{"formula": "As4P3I3", "case": "nanosheet, biaxial in-plane strain ε = +2%", "xc": "HSE06@PBE", "calculated minimum direct band gap [eV]": 0.505}
{"formula": "SnSiGe2", "sg": "P-4m2", "case": "uniaxial strain ∥ [100]: -1%", "xc": "PBE+D3(BJ)", "E(ε) − E(0) [meV atom⁻¹]": 0.869, "uniaxial tensile stress (negative in compression) [GPa]": -1.066}
{"formula": "NaPSe2", "sg": "C2/m", "xc": "r2SCAN", "hole eff. mass (directional harmonic avg.) [m0]": 1.255}
{"formula": "SbGaSe2Te", "sg": "R3m", "xc": "LDA", "volume [Å³ per atom]": 25}
{"formula": "Tl6SiGeF14", "sg": "Cmmm", "case": "at p = 6 GPa", "xc": "SevenNet-0 (machine-learned potential)", "volume [Å³ per atom]": 15}
{"formula": "InYN2", "sg": "R3m", "xc": "HSE06", "calculated minimum direct band gap [eV]": 1.745}
{"formula": "TiNbN2", "sg": "P4/mmm", "case": "uniaxial strain ∥ [100]: +2%", "xc": "PBE", "unit cell dimension c [Å]": 4.316, "density ρ [g/cm^3]": 6.796, "mean nearest-neighbour distance [Å]": 2.158, "minimum first-shell distance around Nb [Å]": 2.158, "longest Nb bond length in the first coordination shell [Å]": 2.186, "mean strain normal to the load axis [%]": -0.642}
{"formula": "Hf5Al2C3", "sg": "R-3m", "xc": "SevenNet-l3i5 (machine-learned potential)", "compression modulus [GPa]": 141}
{"formula": "Pb2MnHgO4", "sg": "P4/mmm", "xc": "HSE06", "largest atomic spin magnetic moment [Bohr magnetons]": 2.911}
{"formula": "SnPtS4", "sg": "P2/m", "xc": "PBE", "remark": "doubtful: it includes the strain energy of another functional's geometry", "ΔH_f [eV atom⁻¹]": -0.4}
{"formula": "NbV3O8", "sg": "P2/m", "xc": "PBEsol", "magnetization M [Bohr magnetons per atom]": 0.3}
{"formula": "MnFeCo3Pd3", "sg": "P4mm", "xc": "PET-OMat-S (machine-learned potential)", "volume [Å³ per atom]": 13}
{"formula": "zirconium monoarsenide", "sg": "Fm-3m", "case": "under biaxial strain of +1.5% in the (001) plane, other dimensions fixed", "xc": "PBEsol", "remark": "doubtful", "E(ε) − E(0) [meV atom⁻¹]": 8.931}
{"formula": "BaPbTi2O6", "sg": "Pm", "xc": "HSE06", "calculated minimum direct band gap [eV]": 3.197}
{"formula": "Na2SrSiS4", "sg": "I-42m", "xc": "PBEsol+D3(BJ)", "remark": "doubtful: it includes the strain energy of another functional's geometry", "ΔH_f [eV atom⁻¹]": -1.4}
{"formula": "Mg2CdCl6", "sg": "C2/m", "xc": "PBEsol+D3(BJ)", "calculated minimum direct band gap [eV]": 4.021}
{"formula": "calcium metavanadate", "sg": "C2/m", "case": "at p = 3 GPa", "xc": "PBE", "density ρ [g/cm^3]": 3.274, "mean nearest-neighbour distance [Å]": 1.783, "minimum first-shell distance around Ca [Å]": 2.305, "longest Ca bond length in the first coordination shell [Å]": 2.349, "relative change in volume ΔV/V_0 [%]": -14.40}
{"formula": "HfPtS4", "sg": "P2/m", "xc": "r2SCAN+D3(BJ)", "density ρ [g/cm^3]": 6.782, "mean nearest-neighbour distance [Å]": 2.437, "unit cell dimension a [Å]": 5.777, "unit cell dimension b [Å]": 3.589, "unit cell dimension c [Å]": 5.928, "β (conventional cell) [degrees]": 91.71}
{"formula": "hexagonal lanthana", "case": "uniaxial strain ∥ [0001]: +1%", "xc": "PBE", "remark": "without LO-TO splitting", "ω_max(Γ) [cm-1]": 424, "lab value": "unstrained La2O3 (P-3m1): highest zone-centre phonon = 408 cm⁻¹ (single crystal, Raman spectroscopy)"}
{"formula": "HgZn2SeTe2", "sg": "P3m1", "case": "(0001) in-plane biaxial strain of -1.2%", "xc": "PET-OMat-S (machine-learned potential)", "lowest Γ-point phonon frequency excluding acoustic modes (imaginary reported as negative) [cm-1]": 21.89}
{"formula": "Cd2Zn2S3Se", "sg": "P3m1", "xc": "HSE06@PBE", "calculated minimum direct band gap [eV]": 2.188}
{"formula": "TaSbS5", "sg": "I4mm", "xc": "PBEsol", "ΔH_f [eV atom⁻¹]": -0.1}
{"formula": "alpha-quartz germania", "xc": "PET-OMat-S (machine-learned potential)", "energy relative to the P3221 phase [meV atom⁻¹]": -0.77}
{"formula": "SrCaW2S6", "sg": "P4/mmm", "xc": "LDA", "calculated band gap E_g [eV]": 0.0}
{"formula": "Ge3Sn", "sg": "P-4m2", "xc": "SevenNet-0 (machine-learned potential)", "lowest Γ-point phonon frequency excluding acoustic modes (imaginary reported as negative) [cm-1]": 39.60}
{"formula": "gallium telluride", "case": "nanosheet, biaxial in-plane strain ε = +3%", "xc": "LDA", "remark": "without LO-TO splitting", "ω_max(Γ) [cm-1]": 283}
{"formula": "SnSi2CGe2", "sg": "Imm2", "case": "uniaxial strain ∥ [010]: +0.8%", "xc": "LDA", "unit cell dimension a [Å]": 3.766, "unit cell dimension b [Å]": 11.22, "unit cell dimension c [Å]": 5.304, "density ρ [g/cm^3]": 4.922, "mean nearest-neighbour distance [Å]": 2.103, "minimum first-shell distance around C [Å]": 1.878}
{"formula": "AuCu3-type LaBi3", "xc": "r2SCAN+D3(BJ)", "density of electronic states g(E) within roughly 0.2 eV on either side of the Fermi level [states/eV per atom]": 0.518}
{"formula": "Ta5VN3", "sg": "Cm", "xc": "r2SCAN+rVV10", "density of electronic states g(E) within roughly 0.2 eV on either side of the Fermi level [states/eV per atom]": 0.381}
{"formula": "CdHgZn2S4", "sg": "P3m1", "xc": "PBE", "unit cell dimension a [Å]": 4.015, "unit cell dimension c [Å]": 13.33, "density ρ [g/cm^3]": 5.105, "mean nearest-neighbour distance [Å]": 2.434, "minimum first-shell distance around Zn [Å]": 2.349, "longest Zn bond length in the first coordination shell [Å]": 2.426}
{"formula": "NiSBr", "sg": "Pmmn", "xc": "rev-vdW-DF2", "volume [Å³ per atom]": 20}
{"formula": "Ni2GeSi", "sg": "Pmc21", "case": "(001) in-plane biaxial strain of -1.5%", "xc": "PBE+rVV10L", "density of electronic states g(E) within roughly 0.2 eV on either side of the Fermi level [states/eV per atom]": 0.284, "E(ε) − E(0) [meV atom⁻¹]": 3.207, "average of the two in-plane principal stresses (tension taken as positive) [GPa]": -2.453}